compound & space group & system & measured & method & remark & result \\
\hline
Si$_{6}$C$_{3}$Sn$_{2}$Ge & Cm & - & - & PBE+D3 & doubtful: it includes the strain energy of another functional's geometry & ΔH$_{mix}$ relative to Si$_{2}$CSn (R3m) and Si$_{2}$CGe (R3m) -3.572 meV/atom \\
ordered Ta$_{0.25}$Nb$_{0.75}$O$_{2}$ & Cmmm & neutral V$_{O}$ defect (site 1 of 3), 24-atom cell, μ$_{i}$ = μ$_{i}$(pure element) & - & MACE-MPA-0 (machine-learned potential) & - & defect formation enthalpy ΔH$_{f}$ 5.33 eV \\
Ga$_{2}$In$_{4}$As$_{3}$Sb$_{3}$ & C2 & - & - & PET-MAD-S 1.6 (machine-learned potential) & - & polycrystalline shear modulus in the Voigt-Reuss-Hill approximation 26.22 GPa; Young's modulus E in the Hill approximation 66.99 GPa; highest Γ-point phonon frequency of the simulation cell 230.0 cm^-1; Voigt-Reuss-Hill Poisson ratio ν$_{VRH}$ 0.277; hardness (Vickers, empirical estimate) 3.960 GPa; polycrystalline longitudinal elastic wave velocity v$_{l}$ 3.902 km/s \\
CsI & Fm-3m & (110) surface, 8.1 Å film & CsI (Pm-3m): ionisation energy 6.45 eV (photoelectric threshold) & PBE+D3(BJ) & - & ionisation energy 4.98 eV \\
ordered AlP$_{0.5}$Sb$_{0.5}$ (11$\bar{2}$0) & R3m & thickness t = 4.1 Å & - & rSCAN & doubtful: it includes the strain energy of another functional's geometry & surface energy γ 0.54 J/m2 \\
SnZnAsP & Cc & neutral P$_{Sn}$ defect, cell size N$_{atoms}$ = 32 & - & r2SCAN & - & mean outward relaxation of the nearest neighbours around the defect -0.179 Å; greatest distance moved by any host atom 0.246 Å \\
ordered CdS$_{0.75}$Te$_{0.25}$ & Pmm2 & - & - & PBE & - & bulk modulus 48 GPa \\
scandium indium aluminum oxide (ScInAl$_{2}$O$_{6}$) & R3 & neutral V$_{In}$ defect, cell size N$_{atoms}$ = 40 & - & PBE & - & total spin magnetic moment of the cell 3 μ_B; largest single-site spin moment (m$_{max}$) 0.476 μ_B \\
ilmenite-type lithium metatantalate & - & neutral V$_{Ta}$ defect, cell size N$_{atoms}$ = 40 & - & PBE & - & mean outward relaxation of the nearest neighbours around the defect 0.308 Å; greatest distance moved by any host atom 0.653 Å \\
strontium zirconium titanium oxide (Sr$_{2}$ZrTiO$_{6}$) & I4/m & (100) slab, thickness t = 8.4 Å & - & r2SCAN & - & ionisation energy 6.26 eV \\
Cu$_{3}$Sr$_{2}$O$_{4}$Br$_{2}$ & I4/mmm & N$_{O}$ defect, doped with 25% nitrogen & - & PBEsol & doubtful & density of states within about 0.4 eV of the Fermi energy 0.386 states/eV per atom; total spin magnetic moment of the cell 0.002 μ_B; largest single-site spin moment (m$_{max}$) 0.000 μ_B \\
K$_{3}$Cl$_{2}$Br (001) & Immm & thickness t = 20.7 Å & - & SevenNet-l3i5 (machine-learned potential) & - & surface energy γ 0.26 J/m2 \\
ordered Rb$_{0.25}$K$_{0.75}$Bi$_{2}$ & P$\bar{4}$m2 & - & - & PBE & - & ΔH$_{mix}$ relative to KBi$_{2}$ (Fd$\bar{3}$m) and RbBi$_{2}$ (Fd$\bar{3}$m) 0.349 meV/atom \\
GeH & P-3m1 & sheet, 1 layer & - & MS2 & - & ionisation energy 5.08 eV \\
cobalt copper arsenide (CoCuAs$_{4}$) & P$\bar{1}$ & - & - & PET-OMat-S (machine-learned potential) & - & bulk modulus 90 GPa \\
Li$_{2}$AgCd intermetallic & F$\bar{4}$3m & (100) slab, thickness t = 11.4 Å & - & PBE+D3 & doubtful: it includes the strain energy of another functional's geometry & surface energy γ 1.03 J/m2 \\
rock-salt stannous selenide (110) & - & thickness t = 8.4 Å & - & SCAN & doubtful: it includes the strain energy of another functional's geometry & surface energy γ 0.16 J/m2 \\
chalcopyrite cadmium germanium diarsenide (110) & - & thickness t = 4.2 Å & - & r²SCAN+D3(BJ)-ATM & - & surface energy γ 0.58 J/m2 \\
Mn$_{3}$Ga intermetallic & P6$_{3}$/mmc & (0001) slab, thickness t = 4.0 Å & - & LDA & - & density of states within about 0.2 eV of the Fermi energy 1.172 states/eV per atom; near-E$_{F}$ spin polarization 25.42 %; largest single-site spin moment (m$_{max}$) 0.246 μ_B \\
AlB$_{2}$N$_{3}$ & Cm & neutral V$_{N}$ defect (next to 2 B), 30-atom cell, μ$_{i}$ = μ$_{i}$(pure element) & - & MACE-MPA-0 (machine-learned potential) & - & defect formation enthalpy ΔH$_{f}$ 4.91 eV \\
Sc$_{2}$SeTe$_{2}$ & - & 2D form & - & PBE & - & ionisation energy 5.29 eV \\
niobium tungsten oxide (NbWO$_{4}$) & - & (100)-oriented slab, ~11 Å thick ({110} of the parent tetragonal lattice) & - & r2SCAN & - & work function φ 4.54 eV \\
titanium tantalum nitride (TiTaN$_{2}$) & P$\bar{3}$m1 & neutral Ti$_{Ta}$ defect, 36-atom cell, μ$_{i}$ = μ$_{i}$(pure element) & - & AM05 & doubtful: it includes the strain energy of another functional's geometry & defect formation enthalpy ΔH$_{f}$ -0.94 eV \\
lithium cadmium phosphide (Li$_{4}$CdP$_{2}$) & R$\bar{3}$m & (11$\bar{2}$0) slab, thickness t = 8.7 Å & - & PBE & - & average nearest-neighbor distance 2.438 Å; geometric slab thickness excluding atomic radii 6.589 Å \\
HfSiO$_{4}$ (hafnium(IV) silicate) & Cmmm & (010) slab, thickness t = 9.8 Å & bulk HfSiO4 (amorphous): band gap 6.0 eV & PBE & - & theoretical VBM–CBM gap 1.08 eV \\
ordered Hg$_{0.5}$Zn$_{0.5}$F$_{2}$ (100) & Cmmm & thickness t = 3.5 Å & - & PET-MAD-S 1.6 (machine-learned potential) & - & surface energy γ 0.53 J/m2 \\
ordered TiSi$_{0.5}$Ge$_{0.5}$ & C2/m & Ga$_{Si}$ defect, 1/7 substitution & - & PBEsol & - & density of states within about 0.4 eV of the Fermi energy 0.626 states/eV per atom \\
wurtzite magnesium monoxide (10$\bar{1}$0) & P6$_{3}$mc & thickness t = 5.7 Å & MgO (phase not stated): surface energy 1.2 J/m² (single crystal, 77 K, approximate mean effective surface energy to initiate cleavage, pre-cracked and tested at -196 C, double-cantilever beam cleavage) & SevenNet-0 (machine-learned potential) & - & surface energy γ 1.21 J/m2 \\
α-disodium disulfide (10$\bar{1}$0) & - & thickness t = 17.7 Å & - & HSE06@PBE & - & theoretical VBM–CBM gap 1.49 eV \\
ordered Hf$_{0.25}$Ti$_{0.75}$Si$_{2}$ & C2 & As$_{Si}$ defect (next to 2 Si and 4 Ti), 1/24 substitution & - & PBEsol & - & ΔE$_{sub}$ 0.67 eV \\
orthorhombic germanium(II) selenide & - & 2D form, 2 monolayers & GeSe (Pnma): band gap 1.26 eV (nanostructure, 4 layers, diffuse reflectance) & LDA & - & theoretical VBM–CBM gap 0.96 eV \\
Al$_{2}$Ga$_{2}$InSc$_{3}$O$_{12}$ & R3 & - & - & PBE & - & average volume per atom 10.7 Å^3/atom \\